First-principles data

Within r2SCAN, SrAl4S7 (C2/c) (+1% uniaxial strain along [010]) is found to have a volume of 24.5 Å³ per atom.
Ba3La (Cmmm) was studied in PBEsol, where its volume equals 49.6 Å³ per atom.
MgCdZn2S3Se (Cm) was studied in HSE06, where its volume equals 22.7 Å³ per atom.
MgRh5 (R32) was studied in vdW-DF-cx, where its volume equals 13.9 Å³ per atom.
Ni4SnSiO8 (F-43m) (at 4 gigapascals) was studied in SevenNet-l3i5 (machine-learned potential), where its volume equals 10.2 Å³ per atom.
KTaO3 (KTO) (R-3) was studied in MACE-MPA-0 (machine-learned potential), where its volume equals 15.8 Å³ per atom. When KTaO3 (Pm-3m) is measured, the volume is 12.69 Å³/atom (298 K, diffraction).
Cd2HgS2Se (Cm) was studied in HSE06, where its volume equals 26.8 Å³ per atom.
Within bond-order (force field), sphalerite-type cadmium selenide is found to have a volume of 27.6 Å³ per atom. Experimentally, CdSe (P63mc) has a volume of 28.05 Å³/atom (diffraction).
Within HSE06, Ca3SnSe4 (P4/mmm) (at 0.5 gigapascals) is found to have a volume of 26.4 Å³ per atom.
Cu2HgTe2 (Pmmn) was studied in SG4, where its volume equals 21.2 Å³ per atom.
RbYTe2 (P63/mmc) was studied in PET-MAD-S 1.6 (machine-learned potential), where its volume equals 37.5 Å³ per atom.
Within PBEsol, HfSn2O6 (P-31m) is found to have a volume of 12.1 Å³ per atom.
Within r2SCAN, Zr3Zn2In (P4/mmm) is found to have a volume of 19.5 Å³ per atom.
InGa3PSb3 (P3m1) (uniaxial strain ε = +2% along [0001]) was studied in GAM, where its volume equals 30.9 Å³ per atom.
Within HSE06, AuGeTe4 (C2/m) is found to have a volume of 27.0 Å³ per atom.
Mg2Ir2P (P4/mbm) was studied in PBEsol, where its volume equals 15.9 Å³ per atom.